First-principles data

- TiSn₂SiO₈ [P3m1, No. 156]: PET-MAD-S 1.6+D3(BJ) (machine-learned potential) volume 24.1 Å³/atom
- Tl₃BiF₆ [Fm3̄m, No. 225]: DFT-PBE calculated smallest direct gap 2.707 eV
- LiScNbS₄ [P2/m, No. 10]: DFT-PBE density of states within about 0.2 eV of the Fermi level 0.318 states/eV per atom
- SnSi5C6 [Pm], +0.75% biaxial strain in the (001) plane: GFN1-xTB (tight binding) volume 11.7 Å³/atom
- Be2BVO6 [R3]: DFT-PBEsol (remark: doubtful) mean electron mass 3.43 m_e
- Ti₂TaNi₂Al₁₁ [P4mm, No. 99], biaxially strained by +1% in the (100) plane: DFT-PBE density of states within about 0.4 eV of the Fermi level 0.411 states/eV per atom, energy relative to the unstrained cell 1.799 meV/atom, mean in-plane stress, positive in tension 2.020 GPa
- Sn₃Si₅C₄Ge₄ [Pm, No. 6]: DFT-PBEsol lattice constant a 5.554 Å, lattice constant b 3.141 Å, lattice constant c 15.53 Å, density 5.180 g/cm³, mean distance to the nearest neighbour 2.106 Å, β of the conventional cell 98.75 °
- AlZrCN [P4/mmm, No. 123]: DFT-PBE volume 11.3 Å³/atom
- GeBi₃SbTe₇ [P3m1, No. 156]: HSE06@PBE (remark: doubtful: the step to a band edge, which was taken from another method's bands, may not hold here) calculated band gap 0.59 eV
- W2SeTe3 [P-3m1], at 4 GPa: HSE06@PBE (remark: doubtful: the step to a band edge, which was taken from another method's bands, may not hold here) calculated band gap 0.73 eV
- hcp Fe, +1.5% [112̄0] uniaxial strain: PET-OMAD-S (machine-learned potential) volume 9.9 Å³/atom; vs measured: unstrained Fe (Im-3m): volume 11.73 Å³/atom (diffraction)
- Mo₂S₃Se, two-dimensional structure, -0.5% in-plane biaxial strain: revPBE (remark: doubtful) electron affinity 3.58 eV
- Sn2SSe [P4/mmm]: PET-OMat-S (machine-learned potential) volume 26.4 Å³/atom
- InAl2P3 [P3m1], -2.4% biaxial strain in the (0001) plane: GFN1-xTB (tight binding) volume 22.4 Å³/atom
- B20 RuSi, +3% [111] uniaxial strain: PET-OMat-S (machine-learned potential) (remark: without LO-TO splitting) top optical phonon 432 cm-1
- Fe₃Ni₂ [C2/m, No. 12], biaxially strained by -2.4% in the (100) plane: DFT-PBEsol (remark: doubtful) spin polarisation near the Fermi level -32.09 %, energy relative to the unstrained cell 8.306 meV/atom